DFT results

Ge3Si (R3m), (11-20) surface, 6.0 Å film, hydrogen-capped by HSE06@PBE -> calculated smallest direct gap 2.111 eV
monoclinic hafnium dioxide by PBE0@PBE -> calculated smallest direct gap 6.647 eV; vs experimental value: smallest direct gap = 5.61 eV (monoclinic, powder, 300 K, diffuse reflectance)
rock-salt lanthanum monoarsenide(001) surface, t_film = 9.3 Å by PW91+SOC (remark: doubtful: the gap is so narrow that the bands may be crossed or inverted) -> calculated smallest direct gap 0.137 eV
wurtzite gallium monophosphide (P6_3mc) by LDA -> calculated smallest direct gap 1.310 eV; vs experimental value: GaP (P63mc): band gap = 2.19 eV (nanostructure, film, 10 K, photoluminescence excitation)
ordered AgCl0.5Br0.5(11-20) surface (R-3m), t_film = 6.1 Å by GLLB-SC -> calculated smallest direct gap 2.339 eV
Janus SnSSe (P3m1), sheet, 4 layers by PBE+D3(BJ) -> calculated smallest direct gap 0.836 eV
ordered KCl0.5Br0.5(110) surface (P4/mmm), t_film = 13.1 Å by HSE06@PBE -> calculated smallest direct gap 5.732 eV
Cd2ZnS2Se(11-20) surface (P3m1), t_film = 6.2 Å by PBE0@PBE -> calculated smallest direct gap 3.383 eV
cubic strontium difluoride(111) surface, t_film = 16.9 Å by HSE06@PBE -> calculated smallest direct gap 8.435 eV
SbBiSeTe2 (R3m), freestanding sheet, number of layers: 3 by PBE+D3(BJ) -> calculated smallest direct gap 0.303 eV
AgBiO2(010) surface (C2/m), t_film = 8.8 Å by PBEsol -> calculated smallest direct gap 1.171 eV
HfSiO4 (hafnium(IV) silicate) (I4_1/amd), (110)-oriented surface, t_film = 4.7 Å by PBEsol -> calculated smallest direct gap 3.866 eV